Computed values

VCrIr$_3$Mn$_3$ (P$\bar{6}$m2), -2% strain applied along the [11$\bar{2}$0] axis | PBEsol | density of states within about 0.2 eV of the Fermi level: 1.261 states/eV per atom | energy relative to the unstrained cell: 7.199 meV/atom | uniaxial stress, positive in tension: -9.720 GPa
Pt$_3$Au$_5$ (R$\bar{3}$m) | HISS | volume: 16.5 Å³ per atom
ScZn$_2$ (P$\bar{6}$2m) | BEEF-vdW | volume: 17.7 Å³ per atom
Zr$_2$SnN (R3m) | PBEsol | resistivity times mean free path, ρλ (mean over directions): 12.85 10⁻¹⁶ Ω m² | resistivity times mean free path, ρλ (in the basal plane): 10.21 10⁻¹⁶ Ω m² | Poisson's ratio (Hill average): 0.281 | longitudinal speed of sound in a polycrystal: 5.750 km/s | transverse speed of sound in a polycrystal: 3.172 km/s | elastic Debye temperature: 410.4 K
tetragonal TlInTe$_2$, external pressure of 3 GPa | PET-OMAD-S (machine-learned potential) | mean lattice thermal conductivity at 300 K: 0.946 W/(m K) | lattice thermal conductivity across the c axis at 300 K: 0.752 W/(m K) | lattice thermal conductivity along the c axis at 300 K: 1.334 W/(m K) | mean lattice thermal conductivity at 300 K with a single isotope of each element: 0.949 W/(m K) [measured: TlInTe2 (I4/mcm) at ambient pressure: thermal conductivity = 0.5 W/(m K) (295 K), thermal conductivity = 0.46 W/(m K) (303 K, lattice part); TlInTe2 (TlSe type, I4/mcm) at ambient pressure: thermal conductivity = 0.5 W/(m K)]
A15 V3Ga (Pm-3n) | rVV10 | calculated band gap: 0.00 eV [measured: band gap = 0 eV (β, Cr3Si type, a metal, no gap)]
α-Sr$_2$CrO$_4$ (I4/mmm) | PBEsol | energy of formation: -2.63 eV per atom
MgHf$_3$N (Pm$\bar{3}$m) | r²SCAN | density: 10.87 g/cm³ | mean distance to the nearest neighbour: 2.405 Å | lattice constant a: 4.442 Å | mean distance from the Hf site to its 2 nearest neighbours: 2.221 Å
Sc$_3$Hf$_2$ZrNi$_6$ (C2/m) | PET-OMat-S (machine-learned potential) | volume: 16.0 Å³ per atom
YGa$_3$N$_4$ (R3m) | HSE06 | calculated band gap: 2.50 eV
WCu$_2$Ni (P4/mmm), cell parameters taken from WRu$_2$Ni | PBEsol | net moment: 0.57 μB per atom
BiAlTe$_3$ (P2$_1$/m), cell parameters taken from BiSbTe$_3$ | HSE06 | calculated smallest direct gap: 0.942 eV
SrMg$_2$Sb$_2$O$_8$ (R$\bar{3}$) | HSE06+BSE | binding energy of the lowest direct exciton: 0.816 eV | energy of the lowest bright exciton: 3.014 eV | refractive index at 589 nm with excitons: 1.985
CaCdH$_2$O$_2$F$_2$ (Pm) | HSE06+BSE | binding energy of the lowest direct exciton: 1.138 eV | energy of the lowest bright exciton: 3.920 eV | refractive index at 589 nm with excitons: 1.670
InB$_4$N$_5$ (Imm2) | SevenNet-0 (machine-learned potential) | volume: 7.4 Å³ per atom
LaNi (R$\bar{3}$m) | HSE06 | volume: 26.4 Å³ per atom